First-principles data

Task: estimate the r2SCAN+D3(BJ) result for zinc-blende boron antimonide.
Answer: volume 17.9 Å³/atom

Task: estimate the MACE-MPA-0 (machine-learned potential) result for Ca₃GeS (Imma).
Answer: volume 28.8 Å³/atom

Q: What does MACE-MPA-0 (machine-learned potential) give for FeB-type zirconium monogermanide?
A: The volume is 18.9 Å³/atom.

Task: estimate the PBE result for Pt2AgZn (P4/mmm).
Answer: volume 15.6 Å³/atom

Task: estimate the PBE result for Mg6SiGe2 (Immm).
Answer: volume 21.8 Å³/atom

Q: What does PET-OMat-S (machine-learned potential) give for Al₂Ru₄NbTi (P4/mmm)?
A: The volume is 14.5 Å³/atom.

Q: What does PBE give for AlScGaInO₆ (Cm)?
A: The volume is 12.3 Å³/atom.

Task: estimate the PBEsol result for CoIrSi2 (Pmn21).
Answer: volume 12.7 Å³/atom

Q: What does PET-OMat-S (machine-learned potential) give for MoGeSi (I4mm)?
A: The volume is 14.4 Å³/atom.

Q: What does LDA give for argutite (germanium(IV) oxide)?
A: The volume is 9.2 Å³/atom.
Experimentally, GeO2 (P42/mnm) has a volume of 9.26 Å³/atom (diffraction).

Task: estimate the PBE result for ScGaO₃ (R3̄).
Answer: volume 11.1 Å³/atom

Task: estimate the PBEsol result for AgTaO3 (R-3c).
Answer: volume 12.0 Å³/atom
Experimentally, AgTaO3 (R3c) has a volume of 12.10 Å³/atom (diffraction).

Task: estimate the PET-OMat-S (machine-learned potential) result for Al₄InP₅ (Cm).
Answer: volume 21.9 Å³/atom

Q: What does PET-OMAD-S (machine-learned potential) give for elemental cadmium (I4/mmm)?
A: The volume is 21.3 Å³/atom.
As measured, Cd (P63/mmc) has a volume of 21.59 Å³/atom (diffraction).

Q: What does r2SCAN+D3(BJ) give for rhombohedral Sb2Se3 (R-3m)?
A: The volume is 27.0 Å³/atom.
In the lab, Sb2Se3 (Pnma) shows a volume of 26.92 Å³/atom (diffraction).

Task: estimate the r2SCAN result for InAl₅P₂As₃Sb (P1).
Answer: volume 23.9 Å³/atom

Task: estimate the PBEsol result for Ta₆Ti (R3̄).
Answer: volume 17.5 Å³/atom

Task: estimate the PET-OMAD-S (machine-learned potential) result for lead monosulfide (P6₃mc).
Answer: volume 26.1 Å³/atom
Measurements on PbS (Fm-3m) find a volume of 26.06 Å³/atom (250 K, diffraction).

Task: estimate the PBE result for PbSO3 (P21/m).
Answer: volume 15.5 Å³/atom
Experiment gives it a volume of 14.77 Å³/atom (diffraction).

Task: estimate the revTPSS result for mercury(II) telluride (F4̄3m).
Answer: volume 35.6 Å³/atom
Experiment gives HgTe (F-43m) a volume of 34.01 Å³/atom (diffraction).

Q: What does SevenNet-l3i5 (machine-learned potential) give for RuCoNiGe6 (Imm2)?
A: The volume is 15.8 Å³/atom.

Task: estimate the PBEsol result for Al2SiO5 (Cmcm).
Answer: volume 9.3 Å³/atom
As measured, Al2SiO5 (P-1) has a volume of 9.19 Å³/atom (diffraction).

Q: What does PBE give for ruthenium diselenide (Pnnm)?
A: The volume is 18.7 Å³/atom.
Measurements on RuSe2 (Pa-3) find a volume of 17.41 Å³/atom (diffraction).

Q: What does PBE+D3(BJ) give for ZrSSe (P3̄m1)?
A: The volume is 23.1 Å³/atom.

Task: estimate the r2SCAN result for Si2CSn (Pmn21).
Answer: volume 17.9 Å³/atom

Task: estimate the r2SCAN result for Zn₃CaO₄ (Amm2).
Answer: volume 13.7 Å³/atom

Q: What does PET-OMat-S (machine-learned potential) give for Zr₇HfN₈ (C2/m)?
A: The volume is 12.1 Å³/atom.

Task: estimate the PET-OMat-S (machine-learned potential) result for GeSiCSn (P3m1).
Answer: volume 19.0 Å³/atom

Task: estimate the LDA result for InNaS₂ (R3̄m).
Answer: volume 20.2 Å³/atom
Experiment gives it a volume of 20.76 Å³/atom (diffraction).

Task: estimate the MACE-MPA-0 (machine-learned potential) result for B2 ZnY.
Answer: volume 22.9 Å³/atom
When ZnY (Pm-3m) is measured, the volume is 22.56 Å³/atom (diffraction).

Q: What does PBEsol give for beta-MnNi?
A: The volume is 11.9 Å³/atom.
In the lab, it shows a volume of 13.23 Å³/atom (diffraction).

Q: What does PET-OMat-S (machine-learned potential) give for orthorhombic palladium monogermanide?
A: The volume is 16.6 Å³/atom.
Experimentally, PdGe (Pnma) has a volume of 15.75 Å³/atom (diffraction).